DFT (PBEsol) run on Zr2VRu3Si3 (Amm2) finished: density of states within about 0.2 eV of the Fermi level = 0.663 states/eV per atom, spin polarisation near the Fermi level = 14.89 %, largest spin moment on one atom = 0.831 μB
DFT (r2SCAN) run on CdBe4Au3 (No. 146) finished: density of states within about 0.2 eV of the Fermi level = 0.195 states/eV per atom
LDA (VWN) run on TiMo7 (No. 10), +3.6% shear strain between [100] and [010] finished: density of states within about 0.2 eV of the Fermi level = 0.558 states/eV per atom
DFT-LDA run on ordered Sn0.125Si0.375Ge0.5 (No. 156) finished: density of states within about 0.2 eV of the Fermi level = 0.097 states/eV per atom
DFT (PBEsol) run on GeSiCSn (R3m), +4.5% shear strain between [1-100] and [11-20] finished: density of states within about 0.2 eV of the Fermi level = 0.066 states/eV per atom, energy relative to the unstrained cell = 7.781 meV/atom, shear stress = 2.967 GPa
DFT (PBEsol) run on Ta2W3CN4 (Amm2) finished: density of states within about 0.2 eV of the Fermi level = 0.326 states/eV per atom
DFT (PBE) run on CoMnAs2 (Pmn21), at 16 GPa finished: density of states within about 0.2 eV of the Fermi level = 0.725 states/eV per atom, spin polarisation near the Fermi level = -55.74 %, largest spin moment on one atom = 0.950 μB
DFT (PBEsol) run on Ru2Co3Ni3 (No. 115) finished: density of states within about 0.2 eV of the Fermi level = 1.568 states/eV per atom, spin polarisation near the Fermi level = -6.82 %, largest spin moment on one atom = 1.235 μB
DFT (PBEsol) run on rutile-type CrO2, +1% uniaxial strain along [001] finished: density of states within about 0.2 eV of the Fermi level = 0.248 states/eV per atom, spin polarisation near the Fermi level = 100 %, largest spin moment on one atom = 1.719 μB, energy relative to the unstrained cell = 1.015 meV/atom, uniaxial stress, positive in tension = 3.701 GPa
DFT (PBE) run on W2MoC3 (No. 187), +1% uniaxial strain along [11-20] finished: density of states within about 0.2 eV of the Fermi level = 0.180 states/eV per atom, energy relative to the unstrained cell = 1.701 meV/atom, uniaxial stress, positive in tension = 5.654 GPa
DFT (PBEsol) run on SrMnP2 (No. 129) (remark: not the ground state) finished: density of states within about 0.2 eV of the Fermi level = 0.807 states/eV per atom, largest spin moment on one atom = 2.038 μB
DFT-LDA run on CdGeSe3, freestanding sheet finished: density of states within about 0.2 eV of the Fermi level = 0.442 states/eV per atom
DFT (PBEsol) run on VTiCN (P4/mmm), -1% uniaxial strain along [001] finished: density of states within about 0.2 eV of the Fermi level = 0.525 states/eV per atom, mean Fermi velocity = 4.993 10⁵ m/s, uniaxial stress, positive in tension = -6.476 GPa
rSCAN run on VNbO4 (Cmmm) finished: density of states within about 0.2 eV of the Fermi level = 0.413 states/eV per atom, spin polarisation near the Fermi level = 82.73 %, largest spin moment on one atom = 1.625 μB
DFT (r2SCAN) run on Ta2Nb2CN3 (Cm), +3% uniaxial strain along [100] finished: density of states within about 0.2 eV of the Fermi level = 0.309 states/eV per atom, energy relative to the unstrained cell = 8.507 meV/atom, uniaxial stress, positive in tension = 8.131 GPa
DFT-LDA run on Ti2NbTa2C5 (Imm2) finished: density of states within about 0.2 eV of the Fermi level = 0.332 states/eV per atom
revPBE run on Ag6AlBi (Pmm2), +1.5% uniaxial strain along [010] finished: density of states within about 0.2 eV of the Fermi level = 0.284 states/eV per atom
DFT (PBEsol) run on TaFe2 (No. 227) finished: density of states within about 0.2 eV of the Fermi level = 1.337 states/eV per atom, spin polarisation near the Fermi level = -16.83 %, largest spin moment on one atom = 1.295 μB
DFT (r2SCAN) run on Pb2SbTaO6 (P4/mmm) finished: density of states within about 0.2 eV of the Fermi level = 0.186 states/eV per atom
vdW-DF-cx run on NiSBr (No. 59) finished: density of states within about 0.2 eV of the Fermi level = 0.584 states/eV per atom
DFT (PBEsol) run on CaF2-type NiSi2 finished: density of states within about 0.2 eV of the Fermi level = 0.298 states/eV per atom, mean Fermi velocity = 6.615 10⁵ m/s
DFT (PBE) run on CuAl (No. 123) finished: density of states within about 0.2 eV of the Fermi level = 0.317 states/eV per atom
DFT (r2SCAN) run on Ni (No. 225) finished: density of states within about 0.2 eV of the Fermi level = 1.257 states/eV per atom, mean Fermi velocity = 3.485 10⁵ m/s, spin polarisation near the Fermi level = -77.18 %, largest spin moment on one atom = 0.833 μB; vs expt.: ordered moment 0.62 μB (for Ni, neutron scattering)
DFT (r2SCAN) run on Cu2MnSnTe4 (No. 121) finished: density of states within about 0.2 eV of the Fermi level = 0.078 states/eV per atom, spin polarisation near the Fermi level = -1.25 %, largest spin moment on one atom = 4.332 μB